DFT results

1. trigonal calcium aluminum germanide (CaAl2Ge2) in P-3m1, trigonal, uniaxially strained by +1.6% along [0001], zero transverse strain: PBE density of states within about 0.2 eV of the Fermi energy 0.103 states/eV per atom, strain energy per atom 1.411 meV atom⁻¹, uniaxial normal stress (compression negative) 1.417 GPa
2. iridarsenite (IrAs2): WC computed smallest valence-to-conduction band gap at the same k-point 0.980 eV
3. rhombohedral MgZn4S4Se in R3m, rhombohedral: PET-MAD-S 1.6 (machine-learned potential) C44 24.80 GPa, ν_H 0.310, longitudinal acoustic velocity (polycrystalline average) 5.232 km s⁻¹, isotropic aggregate V_S 2.747 km s⁻¹, θ_D^el 332.5 K
4. cubic CaTiO3, -1% (001) biaxial strain: PBE mean atomic volume 11.5 Å3/atom [measured: unstrained CaTiO3 (Pnma): volume 11.18 Å³/atom (diffraction)]
5. hexagonal MoSSe in P-6m2, hexagonal: r2SCAN+rVV10 (remark: doubtful: it includes the strain energy of another functional's geometry) formation energy per atom -0.88 eV per atom
6. WC-type NbN, -2.4% (10-10) biaxial strain: revTPSS density of states within about 0.2 eV of the Fermi energy 0.110 states/eV per atom, strain energy per atom 30.41 meV atom⁻¹, average in-plane normal stress (+ tensile, − compressive) -19.09 GPa
7. ZrSnS2Se2, 2D sheet: PBE formation energy per atom -0.87 eV per atom
8. trigonal TiTaWCo9 intermetallic in P3m1, trigonal: r²SCAN formation energy per atom -0.03 eV per atom